Simulation summary

Formula; Symmetry; System; Theory; Remark; Result; lab value
KH2PO3S; Cm; -0.5% biaxial strain in the (010) plane; PBEsol; -; ε(0) 6.9; -
ScAlO3; R3c, #161; -; HSE06; -; calculated VBM–CBM gap 6.66 eV; -
Ba3Zr2TiO9; P4/mmm, #123; +1% uniaxial strain along [110]; LDA; -; calculated VBM–CBM gap 1.77 eV; -
CdS; P6_3mc, #186; on the lattice of CdSe; PBE; -; "elastic tensor component C33 56.47 GPa; elastic tensor component C44 16.21 GPa; VRH Poisson's ratio 0.230; polycrystalline longitudinal elastic wave velocity vl 3.573 km s⁻¹; vt (polycrystal) 2.117 km s⁻¹; θD^el 225.1 K"; "unstrained CdS (P63mc): C33 93.7 GPa (300 K), longitudinal speed of sound 4.47 km/s, Debye temperature 215 K (from elastic constants, low-temperature limit, T = 0); unstrained CdS (hexagonal, P63mc): C44 14.7 GPa (single crystal, 293 K, ultrasonic), Poisson's ratio 0.38 (polycrystal, 293 K); unstrained CdS (wurtzite, P63mc): transverse speed of sound 1.84 km/s"
Cs2LiAlI6; P4/mmm; -; PET-OMAD-S (machine-learned potential); -; "GH 3.73 GPa; E_VRH 10.28 GPa; elastic tensor component C11 32.56 GPa; elastic tensor component C12 9.66 GPa; elastic tensor component C13 6.99 GPa; elastic tensor component C33 19.35 GPa"; -
GeSiN2O; Cm, #8; -1% uniaxial strain along [100]; PBE; -; "strain-induced change in total energy 0.830 meV/atom; applied uniaxial stress (σ > 0 for tension) -1.804 GPa"; -
SrZrBi2; R-3m, #166; -; PET-MAD-S 1.6 (machine-learned potential); -; mean atomic volume 32.2 Å³/atom; -
ordered InSb0.5As0.5; P1, #1; -; HSE06; doubtful: it includes the strain energy of another functional's geometry; relative energy vs. Cm ordering 1.151 meV/atom; -
CsLuC2O6; C2/c, #15; -; r2SCAN; -; me* 1.06 m_e; -
TiO2(B); -; -2% uniaxial strain along [010]; PBE; -; "lattice constant a 12.40 Å; cell length b 3.685 Å; unit cell dimension c 6.662 Å; density 3.649 g/cm^3; average nearest-neighbor distance ⟨dNN⟩ 1.855 Å; d_min(Ti–first shell) 1.777 Å"; "TiO2 (C2/m): a = 12.179, b = 3.741, c = 6.525 Å (powder, diffraction, on the paper's own axes); unstrained TiO2 (TiO2(B), monoclinic, C2/m): density 3.73 g/cm³"
Ta2Nb2As4SbP3; Cm, #8; -1% biaxial strain in the (010) plane; PBEsol; -; "strain-induced change in total energy 4.007 meV/atom; mean in-plane normal stress in the tension-positive convention -3.588 GPa"; -
TaNb5AsP5; Cm, #8; +1.5% shear strain between [001] and [010]; PBE; -; calculated VBM–CBM gap 0.00 eV; -